Computed values

CoSi2 (I4/mcm), at 4.5 GPa by r²SCAN → volume 11.6 Å³ per atom [expt.: CoSi2 (Fm-3m) at ambient pressure: volume = 12.87 Å³/atom (diffraction)]
Hg4S3Te (Amm2, #38) by OFR2 → formation energy -0.17 eV per atom
cobalt platinum nitride Co3PtN (Pm-3m, #221), under biaxial strain of +1% in the (001) plane by LDA → net magnetic moment 1.02 μB per atom
beryllium zinc cadmium selenide BeZn2CdSe4 (P-42m, #111) by LDA (remark: doubtful: it includes the strain energy of another functional's geometry) → energy of mixing from BeZn3Se4 and BeCd3Se4 in the P-43m structure 14.26 meV/atom